Computed values

VMn2GaO6 (space group R3), -0.8% biaxial strain in the (0001) plane by PBEsol → calculated energy gap 0.00 eV
rhombohedral CaSn4Se5 (space group R-3m, rhombohedral) by HSEsol → calculated direct band gap 0.181 eV
tetragonal ordered NiS0.5Se0.5 (space group P-4m2, tetragonal), on the lattice of Pt2SSe by LAK (remark: doubtful) → largest atomic spin magnetic moment 0.808 Bohr magnetons
dhcp Pd (space group P6_3/mmc, hexagonal) by GFN1-xTB (tight binding) → elastic constant C11 140.6 GPa, elastic constant C12 172.2 GPa, elastic constant C13 137.0 GPa, elastic constant C33 177.1 GPa, elastic constant C44 10.25 GPa
monoclinic Mg3CdHf4Au6 (space group Pm, monoclinic) by MS1 (remark: doubtful: it includes the strain energy of another functional's geometry) → formation energy per atom -0.49 eV/atom
tetragonal O (space group P4_12_12, tetragonal), at 2 GPa by HSE06+D3(BJ) → total magnetic moment per atom 1.00 Bohr magnetons per atom
trigonal HfSn2S2Se4 (space group P3m1, trigonal) by LDA → electron effective mass m* 0.41 m_e
cubic Cr3Sn (space group Pm-3n, cubic), on the lattice of Cr3Al by BEEF-vdW → density of states N(E) averaged over approximately EF ± 0.2 eV 0.832 states/eV per atom, G_VRH 136.0 GPa, E_Hill 359.3 GPa, elastic constant C11 577.3 GPa, elastic constant C12 213.4 GPa, elastic constant C44 111.8 GPa
rhombohedral In2Ga4AlP7 (space group R3m, rhombohedral) by HLE17 → calculated energy gap 1.44 eV
triclinic C22H24S2 (space group P-1, triclinic), at 1.5 GPa by r²SCAN+D3(BJ) (remark: doubtful) → electron effective mass m* 4.53 m_e
hexagonal Cs2NaP (space group P6_3/mmc, hexagonal) by HSE06 (remark: doubtful: it relaxed to a cell whose proportions differ from the given one's by over 8%) → calculated direct band gap 0.676 eV, reciprocal of the direction-averaged inverse hole effective mass 2.901 m_e
rhombohedral HfInS2 (space group R-3m, rhombohedral) by PET-OMat-S (machine-learned potential) (remark: without LO-TO splitting) → highest-frequency Γ mode without LO–TO splitting 330 cm-1
cubic Ir3Ge (space group Pm-3m, cubic), on the lattice of Ni3Ge by HSE06 → density of states N(E) averaged over approximately EF ± 0.2 eV 0.638 states/eV per atom, average band velocity magnitude at EF 3.626 10⁵ m/s, G_VRH 278.8 GPa, E_Hill 760.6 GPa, elastic constant C11 1115 GPa, elastic constant C12 841.1 GPa
tetragonal BaAuZn2Si (space group I4mm, tetragonal) by MACE-MPA-0 (machine-learned potential) → lowest zone-center optical phonon frequency (negative if imaginary) 71.22 cm-1
Zn2InSb2 (space group I4/mmm), -1.2% biaxial strain in the (110) plane by HSE12s → density of states N(E) averaged over approximately EF ± 0.2 eV 0.305 states/eV per atom, E_strain 1.376 meV per atom, mean in-plane stress σ∥ (positive = tensile) -0.616 GPa
rhombohedral BaSr2CaZr2Ti2O12 (space group R3m, rhombohedral) by DD-RSH-CAM → calculated energy gap 5.16 eV
Sr2LuInTe4 (space group P2/m), at 2 GPa by r2SCAN → power reflection coefficient at 589 nm 31.03 %, refractive index at 589 nm 3.392, k at 589 nm 0.619, refractive index at 193 nm 1.242, k at 193 nm 2.159
HfSnMo2O10 (space group P-1) by PBEsol (remark: doubtful) → reciprocal of the direction-averaged inverse hole effective mass 2.832 m_e
cubic K4Ta3NbO12 (space group Im-3m, cubic), +2% biaxial strain in the (111) plane, other dimensions held by HSE12 → calculated energy gap 3.57 eV
orthorhombic BaCaPb (space group Pnma, orthorhombic), at 4 GPa by r2SCAN → volume per atom 34.7 Å³/atom
rock salt YTe (space group Fm-3m, cubic) by PET-OMat-S (machine-learned potential) → volume per atom 29.3 Å³/atom [experiment: volume = 28.57 Å³/atom (diffraction)]
tetragonal Cs2CoF5 (space group P4/mmm, tetragonal) by LDA → calculated energy gap 0.00 eV
Al2Co7Ni (space group P3m1), at 20 GPa by PBEsol → density of states N(E) averaged over approximately EF ± 0.2 eV 0.978 states/eV per atom, spin polarization around the Fermi energy -34.22 %, largest atomic spin magnetic moment 1.553 Bohr magnetons
KNiRhCl6 (space group P-31c) by PBEsol+SOC → total magnetic moment per atom 0.22 Bohr magnetons per atom
CaIr2Sn7 (space group I4/mmm) by r2SCAN → formation energy per atom -0.28 eV/atom
orthorhombic La3Ni2Sn7 (space group Cmmm, orthorhombic), -1.6% uniaxial strain along [010] by SevenNet-0 (machine-learned potential) → E_strain 1.119 meV per atom, applied uniaxial stress (σ > 0 for tension) -0.890 GPa
orthorhombic LiMgLa2Ru2Si4 (space group C222, orthorhombic) by r²SCAN+SOC → density of states N(E) averaged over approximately EF ± 0.2 eV 0.693 states/eV per atom
rhombohedral MoTlF6 (space group R-3, rhombohedral) by PBEsol → total magnetic moment per atom 0.12 Bohr magnetons per atom
triclinic Ti4CoNi3 (space group P-1, triclinic), P-1 order with 50% unlike pairs by vdW-DF3-opt2 (remark: doubtful: it includes the strain energy of another functional's geometry) → energy per atom referenced to the Cm-ordered phase with 50% unlike pairs -2.660 meV per atom
triclinic Sr4Ru2CoNiSi4 (space group P1, triclinic) by r2SCAN → density of states N(E) averaged over approximately EF ± 0.4 eV 0.576 states/eV per atom, ΔE relative to the I-42m configuration 4.953 meV per atom
trigonal Au2In2Bi (space group P3m1, trigonal) by PBEsol → density of states N(E) averaged over approximately EF ± 0.2 eV 0.429 states/eV per atom
Cs2ZnGeSe4 (space group P4/nbm) by B3LYP → calculated direct band gap 2.849 eV